{"formula": "Sr7Nb2O12", "sg": "P2/c", "case": "(100) surface", "xc": "r2SCAN meta-GGA", "adsorption energy of whole H2 in r2SCAN [eV]": -0.11}
{"formula": "Ca5Ge3Y", "sg": "Imm2, orthorhombic", "case": "(010) surface plane", "xc": "DFT (PBEsol)", "surface energy [J/m²]": 0.8}
{"formula": "HfLaO6Ta", "sg": "P2_12_12_1, orthorhombic", "xc": "r2SCAN meta-GGA", "shear modulus [GPa]": 85, "Young's modulus [GPa]": 218}
{"formula": "AlOs4SbTi2", "sg": "P4/mmm, tetragonal", "xc": "r2SCAN meta-GGA", "net magnetic moment [μB per atom]": 0.0}
{"formula": "Ca4O19Ta6", "sg": "I23, cubic", "xc": "HSE06 hybrid DFT", "calculated least direct gap [eV]": 4.32}
{"formula": "MgZn2-type Al2Hf", "xc": "DFT (PBEsol)", "formation energy [eV per atom]": -0.4}
{"formula": "Ba3Si2O7", "sg": "R-3c", "xc": "r2SCAN meta-GGA", "volume [Å³ per atom]": 18}
{"formula": "Nb5Te4", "sg": "I4/m, tetragonal", "expt.": "volume 21.63 Å³/atom (diffraction)", "xc": "r2SCAN meta-GGA", "volume [Å³ per atom]": 22}